DFT results

* Zn2SnTe3Se (Cm): HISS+SOC m_h* (harmonic average over directions) 0.227 m₀, energy relative to the composition-weighted average of Zn2SnSe4 and Zn2SnTe4 in their P-42m forms 11.87 meV/atom
* B1 cadmium sulphide, (111) in-plane biaxial strain of +3%, no out-of-plane cell relaxation: r2SCAN meta-GGA calculated E_g 0.7 eV [measured: unstrained CdS (greenockite, P63mc): band gap 2.4 eV]
* MgSbO2F (P21/m), -1% uniaxial strain along [001]: BEEF-vdW strain energy per atom 0.358 meV/atom, uniaxial tensile stress (negative in compression) -0.730 GPa
* tellurium (P3121): r2SCAN+D3(BJ) mean atomic volume 34 Å3/atom [measured: volume 33.99 Å³/atom (diffraction)]